Computed values

| crystal | space group | system | lab value | functional | remark | result |
|---|---|---|---|---|---|---|
| brucite MgH2O2 | P-3m1 | +2.25% shear strain between [0001] and [1-100] | - | HSE06@PBE | - | theoretical band-gap energy 6.34 eV |
| CdMg2ZnS3Se | Cm | - | - | DFT-PBEsol | - | conduction-band effective mass 0.19 m_e |
| FeCuB | Fdd2 | - | - | DFT-PBE | - | largest local spin magnetic moment μ_spin 0.680 μ_B |
| Hf4ZrCN4 | R3m | +2.4% uniaxial strain along [1-100], other dimensions held | - | DFT-PBE | - | electronic DOS in a window of about ±0.2 eV centered on the Fermi energy 0.310 states/eV per atom; strain energy per atom 8.980 meV atom⁻¹; uniaxial tensile stress (negative in compression) 10.01 GPa |
| ZrHfCN | Pm | - | - | PET-OMat-S (machine-learned potential) | - | G_VRH 160.7 GPa; E_Hill 392.4 GPa; polycrystalline Poisson's ratio ν (Hill average) 0.221; v_L (polycrystal) 6.723 km/s; v_t (polycrystal) 4.022 km/s; Debye temperature (elastic) 573.1 K |
| Ti3NbSi8 | Pmm2 | uniaxial strain ε = +1% along [100] | - | DFT-PBEsol | doubtful: the average over energy may be far from the value at the Fermi level itself, and can even change the other way | electronic DOS in a window of about ±0.4 eV centered on the Fermi energy 0.336 states/eV per atom |
| MoHfN2 | P-3m1 | - | - | DFT-PBEsol | - | wavenumber of the lowest-lying optical phonon at the Brillouin zone centre (negative if imaginary) 156.8 cm⁻¹ |
| SnBaSe2Te | R3m | - | - | DFT (LDA) | doubtful: it includes the strain energy of another functional's geometry | formation enthalpy -0.80 eV/atom |
| InNbS4 | R-3m | at 10 GPa | - | PET-OMat-S (machine-learned potential) | - | volume 18.8 Å³ per atom |
| SnGe5Se2Te4 | Cm | - | - | DFT-PBE | - | formation enthalpy -0.16 eV/atom |
| TaTe4 | P4/mcc | -3.6% (001) biaxial strain, out-of-plane dimension fixed | - | PET-MAD-S 1.6 (machine-learned potential) | without LO-TO splitting | ω_max(Γ) 170 cm⁻¹ |
| Ca4SiIBr3 | P-43m | - | - | DFT-PBE | doubtful: it includes the strain energy of another functional's geometry | formation enthalpy -1.18 eV/atom |
| CdY2P2Br2 | R3m | (0001) plane strained biaxially by -1.5% | - | DFT-r2SCAN | - | strain perpendicular to the (0001) plane 1.258 % |
| In2SrAs2 | P6_3/mmc | uniaxial [11-20] strain of -3.6%, laterally clamped | - | DFT-PBEsol | - | wavenumber of the lowest-lying optical phonon at the Brillouin zone centre (negative if imaginary) 28.82 cm⁻¹ |
| ordered Sn0.25Si0.5Ge0.25O2 | C2 | uniaxial strain ε = +3.6% along [010] | - | DFT-r2SCAN | - | theoretical band-gap energy 4.16 eV |
| HfRbCsCl6 | F-43m | - | - | DFT-PBE | without LO-TO splitting | ω_max(Γ) 318 cm⁻¹ |
| PTaO4 | Cmmm | - | - | DFT-PBEsol | without LO-TO splitting | ω_max(Γ) 766 cm⁻¹ |
| 4H-SiC | - | (0001) plane strained biaxially by +3.6% | unstrained SiC (3C, F-43m): smallest direct gap = 6.0 eV (298 K) | GW (G0W0@PBE) | - | theoretical min. direct gap 4.042 eV |
| ZnSn2Te3 | P-3m1 | - | - | DFT-r2SCAN | - | formation enthalpy -0.23 eV/atom |
| Cu3In2AlO6 | C2/m | - | - | SevenNet-0 (machine-learned potential) | without LO-TO splitting | ω_max(Γ) 665 cm⁻¹ |
| LaAsO4 | I4_1/amd | at 16 GPa | - | DFT (LDA) | - | theoretical band-gap energy 4.36 eV |
| La2O2Te | I4/mmm | (001) plane strained biaxially by +2% | unstrained La2O2Te (I4/mmm): volume = 22.13 Å³/atom (diffraction) | PET-OMat-S (machine-learned potential) | - | volume 23.3 Å³ per atom |
| Fe2Pd | Immm | - | - | DFT-PBEsol | - | net magnetic moment μ 1.96 μB/atom |
| NiNa4O3 | Cc | - | - | PBE+U | - | formation enthalpy -1.38 eV/atom |